DFT results

Ge4SSe3 (Pm); HSE06@PBE; calculated minimum direct band gap: 1.657 eV
PtSi (Pm-3m); PBEsol; cell volume per atom: 14 Å³/atom; vs expt.: PtSi (Pnma): volume 14.95 Å³/atom (diffraction)
YTaO4 (C2/m), -1% uniaxial strain along [100]; PET-OMAD-S (machine-learned potential); energy relative to the unstrained structure: 0.832 meV/atom; uniaxial stress (+ tensile, − compressive): -1.765 GPa
NiAl4 (C2/m); LDA; cell volume per atom: 14 Å³/atom
10H-ZnS, -0.8% biaxial strain in the (10-10) plane; Stillinger-Weber (force field); cell volume per atom: 20 Å³/atom; vs expt.: unstrained ZnS (10-layer polytype, P63mc): volume 19.76 Å³/atom (diffraction)
ordered Sb2S1.5Se1.5 (P2_1/m); r2SCAN+D3(BJ); length of lattice vector a: 11.36 Å; b-axis length: 3.911 Å; unit-cell parameter c: 11.75 Å; ρ_calc: 5.221 g/cc; mean nearest-neighbour (NN) spacing: 2.564 Å; conventional unit cell angle β: 90.78 °
SnSSe (P-3m1); optB88-vdW; frequency of the lowest Γ-point optical mode (negative values denote imaginary frequencies): 27.70 cm^-1
Rb3MnCu2F9 (P4/mmm); PBE+U; maximum local spin moment: 4.570 μB